## TiNb15 (space group Pm-3m), +2.4% biaxial strain in the (110) plane
r²SCAN+D3(BJ)-ATM results
average DOS within approximately ±0.4 eV of the Fermi level: 1.342 states/eV per atom
energy relative to the unstrained structure: 6.567 meV atom⁻¹
average in-plane normal stress (+ tensile, − compressive): 1.916 GPa

## MnCo4Ge6 (space group I-42m)
SevenNet-l3i5 (machine-learned potential) results
bulk modulus B0: 123 GPa

## MoCo4Cu (space group I422)
BEEF-vdW results
remark: doubtful
V/N: 12.7 A^3/atom

## CsSbCl6 (space group R-3m)
r²SCAN results
formation enthalpy: -1.28 eV/atom

## C6H16Ga2Cl4N2 (space group P-1), on the lattice of C6H16Al2Cl4N2
HSE06+D3 results
calculated Eg (direct): 6.421 eV

## Zr2Ga3 (space group Cmcm)
r²SCAN+rVV10 results
V/N: 18.2 A^3/atom
measured: Zr2Ga3 (Fdd2): volume = 17.85 Å³/atom (diffraction)

## Mn2Ni2Al7 (space group C2/m)
PBEsol+DMFT results
largest persistent d-electron local moment in the paramagnet: 0.516 μB
largest instantaneous d-shell magnetic moment: 1.980 μB
quasiparticle mass enhancement 1/Z: 1.442

## FeCoAl2 (space group P4/mmm)
RPA@PBEsol results
remark: doubtful: it includes the strain energy of another functional's geometry
formation enthalpy: -0.37 eV/atom

## FeCo4Pd (space group P6/mmm)
PET-OMat-S (machine-learned potential) results
softest optical mode frequency at q = 0 (negative if unstable): 86.20 cm⁻¹

## TeAsI (space group P21/m), -1.2% biaxial strain in the (100) plane
r²SCAN+D3(BJ) results
me*: 0.24 m_0

## Hf2Zr3N4 (space group P-3m1), +3% biaxial strain in the (0001) plane, other dimensions held
PBEsol results
calculated band gap: 0.00 eV

## In3AlGaP2As3 (space group Pm), -2.4% uniaxial strain along [001]
r²SCAN results
V/N: 24.8 A^3/atom

## ZrPd2Ga (space group P63/mmc)
PET-MAD-S 1.6 (machine-learned potential) results
remark: without LO-TO splitting
ω_max(Γ): 212 cm⁻¹

## zinc-blende InP, +2.25% shear strain between [001] and [110]
GLLB-SC results
calculated band gap: 1.28 eV
measured: unstrained InP (cubic (-43m), F-43m): band gap = 1.35 eV

## CIN (space group P4/nmm), on the lattice of CBrN
LDA results
remark: doubtful
me*: 1.14 m_0

## CdPbHg4Se2Te4 (space group C2)
HSE06 results
ρ: 7.383 g/cm3
mean nearest-neighbour distance: 2.629 Å
unit cell dimension a: 21.56 Å
b-axis length: 4.826 Å
lattice constant c: 7.909 Å
interaxial angle β in the conventional cell: 101.8 degrees